Calculated properties

When LaMn2SbAs [Cmcm, no. 63] is calculated with DFT-r2SCAN, the theoretical band gap is 0.00 eV.
We ran MACE-MPA-0 (machine-learned potential) on Na2TiTeO6 [R-3, no. 148] (remark: without LO-TO splitting) and found that its highest zone-center phonon frequency is 785 cm⁻¹.
We ran SevenNet-0 (machine-learned potential) on Zr3TaN [Pm-3m, no. 221] and found that its bulk modulus is 147 GPa.
We ran DFT (LDA) on chalcopyrite CuGaS2 [I-42d] and found that its volume is 17.7 Å³ per atom. As measured, CuGaS2 (I-42d) has a volume of 18.75 Å³/atom (diffraction).
When Sr2Al2O5 [C2/m, no. 12] is calculated with DFT-r2SCAN (remark: without LO-TO splitting), the highest zone-center phonon frequency is 755 cm⁻¹.
We ran DFT-r2SCAN on Mg2SeTe [I-42d, no. 122] and found that its lowest optical phonon at the zone centre (negative if imaginary) is 67.70 cm⁻¹, its mean lattice thermal conductivity at 300 K is 11.16 W/(m K), its lattice thermal conductivity across the c axis at 300 K is 11.21 W/(m K), its lattice thermal conductivity along the c axis at 300 K is 11.04 W/(m K) and its mean lattice thermal conductivity at 300 K with a single isotope of each element is 11.73 W/(m K).
When La3AlO [Pm-3m] (+3.38% shear strain between [110] and [001]) is calculated with DFT-r2SCAN, the mean distance to the nearest neighbour is 2.720 Å, the shortest distance from Al to its first shell of neighbours is 3.521 Å and the longest distance from Al to its first shell of neighbours is 3.606 Å.
We ran MACE-MPA-0 (machine-learned potential) on ScLaPt2Al2 [P-3m1] (at 8 GPa) and found that its lowest optical phonon at the zone centre (negative if imaginary) is 73.35 cm⁻¹.
When SrAg2S2 [I4_1/amd, no. 141] (+1% uniaxial strain along [110]) is calculated with M08-SO, the theoretical band gap is 4.82 eV.
When MgScTiCSn [Pmmm, no. 47] (+0.75% uniaxial strain along [010]) is calculated with DFT-r2SCAN, the density of states within about 0.2 eV of the Fermi level is 0.555 states/eV per atom, the energy relative to the unstrained cell is 0.553 meV/atom and the uniaxial stress, positive in tension is 1.321 GPa.
We ran DFT-PBEsol on Ti6Zn2AlIn3 [I4mm, no. 107] and found that its bulk modulus is 115 GPa.
When WSiO4 [I4_1md, no. 109] is calculated with DFT-r2SCAN, the formation energy is -2.27 eV per atom.